With WC, we obtain for Ta substituting for Zr in Na2ZrTeO6 in R-3 (1 in 4) a theoretical widest band gap in the vicinity of the Fermi level of 2.211 eV and a theoretical E_LUMO − E_HOMO of 0.000 eV.

With DFT (r2SCAN), we obtain for a Ru-on-Al substitution (site 1 of 3) in ZrGa2-type TiAl2 (Ru doping level: 4.17%) a density of states within about 0.4 eV of the Fermi energy of 0.511 states/eV per atom.

With r2SCAN+SOC, we obtain for a neutral Se vacancy (site 1 of 4) in Cd5HgSe4Te2 in Cm (36-atom cell, from the pure elements) (remark: doubtful: it includes the strain energy of another functional's geometry) a formation energy of 2.9 eV.

With MGGAC, we obtain for inverse trirutile Cr2TeO6 a magnetization M of 0.7 μB/atom.

With DFT (PBEsol), we obtain for a neutral P-on-Ga antisite (next to 4 Sb) in orthorhombic In2Ga2PSb3 in Amm2 (32-atom supercell, referenced to the pure elements) a formation energy of 1.4 eV.

Calculations on hexagonal MnAl5 in P-62m with PET-OMat-S (machine-learned potential) yield a ΔEf of -0.1 eV atom⁻¹.

Calculations on a Se-on-Te substitution (site 3 of 5) in monoclinic MgHg3ZnTe5 in Cm (site fraction 1/15) with DFT (r2SCAN) yield a theoretical E_LUMO − E_HOMO of 0.155 eV.

Calculations on a (010) film of OsTe2 (osmium ditelluride) (~13 Å thick, outermost Te replaced by S) with DFT (PBEsol) yield a theoretical E_gap of 0.0 eV.

With DFT (PBEsol), we obtain for rhombohedral Hf2CSb (11-20) in R-3m (film thickness 5.1 Å) a surface energy of 2.1 J/m².

With HSE12+SOC, we obtain for a sheet of SbSeCl in R-3m (5 layers) a theoretical E_gap of 1.6 eV.

Calculations on monoclinic AlGa5P2As4 in C2/m with hybrid DFT (HSE06) yield a density of states within about 0.4 eV of the Fermi energy of 0.390 states/eV per atom.

With DFT (PBEsol), we obtain for orthorhombic ScAu3 in Pmmn a density of states within about 0.2 eV of the Fermi energy of 0.404 states/eV per atom.

In experiments on TaRh3 (Pm-3m), the volume is 14.38 Å³/atom (diffraction). Calculations on L12 TaRh3 with r2SCAN+D3(BJ) yield an average volume per atom of 14 Å3/atom.

Calculations on orthorhombic CaTiN2 (1 0 0) in Pmmn (film thickness 9.0 Å) with DFT (PBEsol) yield a valence band maximum below the vacuum level of 3.7 eV.

With DFT (r2SCAN), we obtain for the (10-10) surface of La3PdSn3Ge2 in P-62m (19.8 Å film) a mean nearest-neighbor separation of 2.920 Å, a film thickness (nucleus to nucleus) of 18.70 Å and a shortest interatomic contact of 2.701 Å.

Calculations on an As-on-Ge substitution (9-fold site) in hexagonal LaNi6Ge4 in P-6m2 (site fraction 1/12) with PET-OMat-S (machine-learned potential) yield an energy of substitution of 0.0 eV.

Calculations on a Ni-on-Ti substitution in C54 titanium disilicide (site fraction 1/12) with HSE03 yield a density of states within about 0.4 eV of the Fermi energy of 0.296 states/eV per atom.

Calculations on tetragonal Co2Pt3Cu (1 0 1) in P4/mmm (film thickness 7.8 Å) with PBEsol+DMFT yield a maximum dynamically screened moment of a d shell in the paramagnetic state of 1.818 μ_B and a maximum equal-time d-shell moment of 1.990 μ_B.

With SOGGA, we obtain for monoclinic Ca2Zn3Al (0 1 0) in Cm (film thickness 8.9 Å) (remark: doubtful: it includes the strain energy of another functional's geometry) a surface energy of 1.1 J/m².

With DFT (r2SCAN), we obtain for a Pt-on-Au substitution in tetragonal NiAu2 in I4/mmm (site fraction 1/18) an a-axis length of 2.873 Å, a lattice parameter c of 11.01 Å, an average distance from the dopant site to its 12 nearest neighbors of 2.798 Å and a change in average atomic volume of 0.041 %.

Calculations on the (0 0 1) facet of cubic HfB12 (hafnium dodecaboride) in Fm-3m (film thickness 11.0 Å) with DFT (LDA) yield a surface energy of 4.1 J/m².

With hybrid DFT (HSE06), we obtain for trigonal AuInBi (11-20) in P3m1 (film thickness 4.7 Å) a theoretical E_gap of 0.0 eV.

With hybrid DFT (HSE06), we obtain for the (010) surface of Nb3Pd in Cmmm (8.7 Å film) (remark: doubtful: it includes the strain energy of another functional's geometry) a surface energy of 2.3 J/m².

Calculations on monoclinic Ba2Sr6Ca (0 0 1) in C2/m (film thickness 11.9 Å) with r2SCAN+SOC yield a work function φ of 2.2 eV.

Calculations on a neutral In-on-Sc antisite in rhombohedral Sc3Ag3InSe8 in R-3m (supercell size: 30 atoms) with DFT (PBEsol) yield a density of states within about 0.4 eV of the Fermi energy of 0.400 states/eV per atom.

Calculations on orthorhombic ordered Ga0.6Al0.4P (1 0 0) in Imm2 (film thickness 7.7 Å) with r2SCAN+D3(BJ)-ATM (remark: doubtful: it includes the strain energy of another functional's geometry) yield a surface energy of 1.1 J/m².

With rev-vdW-DF2, we obtain for Ti2TaSi2 in P4/mbm a density of states within about 0.2 eV of the Fermi energy of 0.458 states/eV per atom.

Calculations on triclinic Ga7N3Sb3As in P1 with hybrid DFT (HSE06) yield a theoretical E_gap of 0.6 eV.

With MACE-MPA-0 (machine-learned potential), we obtain for a neutral Ga-on-Hf antisite (site 1 of 2) in hexagonal Hf4GaSnN2 in P-6m2 (32-atom supercell, referenced to the pure elements) a formation energy of 2.9 eV.

Calculations on a neutral Y vacancy defect (site 2 of 2) in monoclinic Y3Cu4Si2 in C2/m (supercell size: 27 atoms) with r2SCAN+D3(BJ)-ATM+SOC yield a density of states within about 0.4 eV of the Fermi energy of 0.464 states/eV per atom.

With HSE06+D3(BJ), we obtain for P substituting for S (site 2 of 5) in Sn3Ge2S5Se5 in P1 (1 in 10) a theoretical widest band gap in the vicinity of the Fermi level of 0.329 eV, a net magnetic moment of the simulation cell (spin only) of 1 μ_B and a highest spin moment of any atom of 0.224 μ_B.

Calculations on a Zn-on-In substitution (11-fold site) in rhombohedral Au7In6Sn2 in R3 (site fraction 1/12) with MACE-MPA-0 (machine-learned potential) yield an energy of substitution of 0.0 eV.